First-principles data

At the DD-r2SCANH with spin-orbit coupling level, InHg7S6Cl5 (No. 2) (lattice parameters and atomic positions from r2SCAN+rVV10) shows a calculated band gap of 3.0 eV. As measured, InHg7S6Cl5 (triclinic) has a band gap of 2.54 eV. At the LAK level, IrAs3 (Im-3) shows a calculated band gap of 0.4 eV. At the HSE06 hybrid DFT level, CsDyZnTe3 (Cmcm) (on the r2SCAN+rVV10 structure) (remark: 4f levels left out) shows a calculated band gap of 2.0 eV. Measurements on it find a band gap of 2.12 eV (approximate value). According to optB86b-vdW, tetragonal perovskite barium titanium oxide has a calculated band gap of 1.9 eV. Measurements on it find a band gap of 3.3 eV (perovskite, approximate). At the G0W0 from r2SCAN+U level, magnesium ferrite (No. 74) (at the r2SCAN+U geometry) shows a calculated band gap of 3.1 eV. According to SCAN, niobium(V) fluoride (No. 12) has a calculated band gap of 5.5 eV. At the r2SCAN with spin-orbit coupling level, Sn2RbBr5 (No. 140) (lattice parameters and atomic positions from r2SCAN+rVV10) shows a calculated band gap of 2.5 eV. Measurements on it find a band gap of 3.08 eV (powder, diffuse reflectance). According to r2SCANh, barium manganese tetrafluoride (No. 36) has a calculated band gap of 4.6 eV.